Computed values

DFT (LDA) run on Sc3AlN4 [P2/c] (remark: doubtful: it includes the strain energy of another functional's geometry) finished: formation enthalpy = -2.1 eV atom⁻¹
MACE-MPA-0 (machine-learned potential) run on thortveitite-type indium digermanate finished: volume per atom = 13 Å³/atom; vs measured: volume 12.54 Å³/atom (diffraction)
PBEsol+D3(BJ) run on Mg4ZnO5(001) slab [Immm], 22.1 Å film finished: surface energy = 3.1 J/m^2
rev-vdW-DF2 run on PbSn2O3 [Pmmn], 2D slab, 2 layers finished: IP = 4.7 eV